DFT results

chalcopyrite AgAlS2 (I-42d) (+1% biaxial strain in the (100) plane) was studied in SCAN, where its calculated smallest direct gap equals 2.426 eV. Experimentally, unstrained AgAlS2 (chalcopyrite, I-42d) has a band gap of 3.13 eV. Within MACE-MPA-0 (machine-learned potential), CHfSiW (R3m) is found to have a volume of 14 Å³/atom. Within HSE06, Hg5CrNi2O8 (mercury chromium nickel oxide) (P4/mmm) is found to have a calculated band gap of 0.0 eV. the Nb-Mo-Ir compound Nb4MoIr3 (I4/mmm) was studied in MVS, where its density of states within about 0.2 eV of the Fermi level equals 1.015 states/eV per atom. Within PBEsol, the Rh-Pd-Cu compound Rh6PdCu (C2/m) is found to have a density of states within about 0.4 eV of the Fermi level of 1.336 states/eV per atom. Within PET-MAD-S 1.6 (machine-learned potential), NaNbWO6 (sodium niobium tungsten oxide) (P-42_1m) ((001) biaxial strain, ε = -1%) is found to have an energy relative to the unstrained cell of 1.986 meV/atom and a mean in-plane stress, positive in tension of -2.583 GPa. Se5TeTl4 (I4/m) was studied in LDA, where its calculated band gap equals 0.0 eV. Within PBEsol, Ni3Sb (nickel antimonide) (P6_3/mmc) (at 15 gigapascals) is found to have a volume of 12 Å³/atom. As measured, Ni3Sb (Pmmn) at ambient pressure has a volume of 13.02 Å³/atom (diffraction). Within r2SCAN, Zr4Ti4CuAg3 (Cm) is found to have a calculated band gap of 0.0 eV. Within PBEsol, Hf2Zr2CrN5 (hafnium zirconium chromium nitride) (Immm) (AFM, alternating (001) planes) is found to have a density of states within about 0.4 eV of the Fermi level of 0.357 states/eV per atom, a largest spin moment on one atom of 2.452 μB and an energy relative to the ferromagnetic start of 2.47 meV per Cr atom. Al2As5B2In (P1) (P1 configuration, 50% heteroatomic pairs) was studied in PBEsol, where its formation energy equals 0.0 eV/atom. BrI (Cmcm) ((001) in-plane biaxial strain of -3%, no out-of-plane cell relaxation) was studied in HSE06+D3, where its electron effective mass equals 0.67 m_e. La3Cu3Sb4 (I-43d) (+0.75% biaxial strain in the (110) plane) was studied in PBEsol, where its onset of strong absorption (10 per μm) equals 1.103 eV, its reflectance at 589 nm equals 54.53 %, its refractive index at 589 nm equals 4.446, its extinction coefficient at 589 nm equals 3.075, its refractive index at 193 nm equals 1.234 and its extinction coefficient at 193 nm equals 2.238. Within PBEsol, the Fe-Co-Rh compound Fe5CoRh2 (I4/mmm) ((001) biaxial strain, ε = -0.75%) is found to have a lattice constant a of 5.739 Å, a lattice constant c of 5.859 Å, a density of 9.361 g/cm³, a mean distance to the nearest neighbour of 2.503 Å, a shortest distance from Fe to its first shell of neighbours of 2.503 Å and a longest distance from Fe to its first shell of neighbours of 2.503 Å. Mn2IrRh2PtAl2 (P-4m2) was studied in LDA, where its calculated band gap equals 0.0 eV. MnCoSi (manganese cobalt silicide) (P-62m) was studied in OFR2 (remark: doubtful: it includes the strain energy of another functional's geometry), where its formation energy equals -0.4 eV/atom.